Computed values

At the GGA-PBEsol level, a (11-20)-oriented surface of rhombohedral Li4SrCTe [R3m, rhombohedral] (6.4 Å thin film) (remark: doubtful: the cells may differ in a second way, such as a distortion that only some of them made, so their differences needn't come from the stated change) shows a calculated bandgap of 0.2 eV.

At the HSEsol level, monoclinic NiCdCl4 [C2/m, monoclinic] shows a calculated bandgap of 4.2 eV.

At the HSE06 hybrid DFT level, the (11-20) surface of SnSiC2 [P63mc] (8.4 Å film) shows a calculated bandgap of 1.1 eV.

At the GGA-PBEsol level, a (110) film of CoFe (about 10 Å thick, with Ti for the outermost Fe) shows a calculated bandgap of 0.0 eV.

At the HSE06 hybrid DFT level, monoclinic Lu2AlScLa4O12 [Cm, monoclinic] shows a calculated bandgap of 5.1 eV.

At the GW (G0W0@PBE) level, monoclinic GaAlSc2N4 [Cm, monoclinic] shows a calculated bandgap of 2.2 eV.

According to AM05, a (1 0 0)-oriented surface of tetragonal NbCrO4 [I-4m2, tetragonal] (5.8 Å thin film) has a calculated bandgap of 0.0 eV. In experiments on bulk NbCrO4 (alloy, P42/mnm), the band gap is 2.39 eV (UV-vis diffuse reflectance).

According to HSE06@PBE, a (0001) thin film of SiO2 (approximately 7 Å thick, with S on the outermost O sites) has a calculated bandgap of 4.2 eV.